DFT results

GGA-PBE gives Ti3SiO8 in C2/m a calculated energy band gap of 1.4 eV.

GGA-PBE predicts that double perovskite RuLa2LiO6 ([010] axis strained uniaxially by -1.5%) (remark: not the ground state) has a cell volume per atom of 13 Å³ per atom. Experimentally, unstrained RuLa2LiO6 (P21/c) has a volume of 12.20 Å³/atom (diffraction).

revPBE predicts that a 2D slab of WO2 (remark: without LO-TO splitting) has a highest Γ-point phonon frequency of 693 cm⁻¹.

GGA-PBEsol gives TaMoW2N4 in P3m1 ([1-100] axis strained uniaxially by -2.4%) a cell parameter a of 2.801 Å, a unit-cell parameter c of 11.58 Å, a mass per unit volume of 14.55 g/cm3, an average nearest-neighbour interatomic distance of 2.144 Å, a shortest Ta–neighbor distance in the first coordination shell of 2.218 Å and a largest Ta–ligand distance in the first coordination shell of 2.259 Å.

HSE gives a 2D slab of Pb3ZrS8 (using the ZrSn3S8 cell parameters) a calculated energy band gap of 0.7 eV.

PBE+D3(BJ) gives PbSrSbI in Pmm2 (using the SrPbAsI cell parameters) (remark: without LO-TO splitting) a highest Γ-point phonon frequency of 163 cm⁻¹.

rev-vdW-DF2 predicts that In2S3 in Cc has an effective mass of electrons of 0.19 m_0.

GGA-PBEsol gives HfMoC2 in P4/mmm a cell volume per atom of 11 Å³ per atom.